With DFT-r2SCAN, we obtain for Na2B2F4H4 (P3m1) a calculated density of 1.72 g cm⁻³, an E_hull (compound itself excluded from the hull) of 56 meV per atom and a crystal binding energy relative to isolated atoms of 4.01 eV atom⁻¹. With r2SCAN+rVV10, we obtain for V3OBr6 (C2/m) a maximum local moment m_max of 2.51 μ_B, a magnetization of 0.00 T and an energy of the lowest non-ferromagnetic order relative to the ferromagnetic state of -8 meV per magnetic atom. Calculations on thallium(I) chloride (Pm-3m) with optB86b-vdW yield a volume per atom of 28 A^3/atom. Measurements on it find a volume of 29.68 Å³/atom (diffraction). Calculations on CrCdS2 (I212121) with DFT-r2SCAN yield an effective mass of electrons of 1.20 m0. With r2SCAN+rVV10, we obtain for lithium hafnate (C2/m) a volume per atom of 10 A^3/atom. Calculations on tin(II) sulfide (Ama2) with DFT-r2SCAN yield a largest principal effective mass of holes of 0.73 m0, a splitting between the top two valence bands at the VBM of 1.55 eV, a closest approach in energy of the next band to the lowest conduction band in the vicinity of the CBM of 2.57 eV, a minimum energy spacing between the highest and second-highest valence bands near the band edge of 1.14 eV and an average intralayer effective mass of electrons at the r²SCAN level of 0.79 m0. As measured, SnS (orthorhombic, Pnma) has a hole mass of 0.95 m_e (density-of-states). With r2SCAN+rVV10, we obtain for half-Heusler RuZrTe a formation enthalpy of -0.8 eV atom⁻¹. With DFT-PBEsol, we obtain for CdCaBa (I4mm) (wavelength: 532, thickness: 10) a minimum plasma energy over polarizations of 3.28 eV, a reflectance at 532 nm of 59 %, a Q_LSP (−ε′/ε″) at 532 nm of 0.77, a CIELAB lightness of 81, a CIELAB red–green component of 1 and a b* component in CIE L*a*b* color space of 6. Calculations on Ni3InPb2 (P6/mmm) with DFT-r2SCAN yield a formation enthalpy of 0.0 eV atom⁻¹. Calculations on Li4IrH3 (P-3m1) with DFT-r2SCAN yield a volume per atom of 9 A^3/atom. With r2SCAN+rVV10, we obtain for BiPbBaNa5 (R3m) a magnetization M of 0.0 μ_B/atom. Calculations on PaLiN2 (R-3m) with rev-vdW-DF2 yield a computed direct gap Eg^dir of 1.71 eV. Calculations on ZnCuPt (Cmmm) with DFT-r2SCAN yield a formation enthalpy of -0.4 eV atom⁻¹. With DFT-r2SCAN, we obtain for TaInSe2 (P-6m2) a calculated density of 7.89 g cm⁻³, an E_hull (compound itself excluded from the hull) of -13 meV per atom, a crystal binding energy relative to isolated atoms of 4.60 eV atom⁻¹ and a DOS(EF) of 0.39 per eV per atom. With DFT-r2SCAN, we obtain for In2Sr3P4 (Pnnm) (remark: without LO-TO splitting) a top zone-centre optical mode of 320 cm⁻¹. With at 0 K, r2SCAN, we obtain for lithium strontium orthosilicate (P3121) a maximum rij^S of 0.06 pm/V, a largest product of refractive index cubed and clamped Pockels coefficient of 0.30 pm/V and a max. n³r^S/ε (ε parallel to the field) of 0.03 pm/V.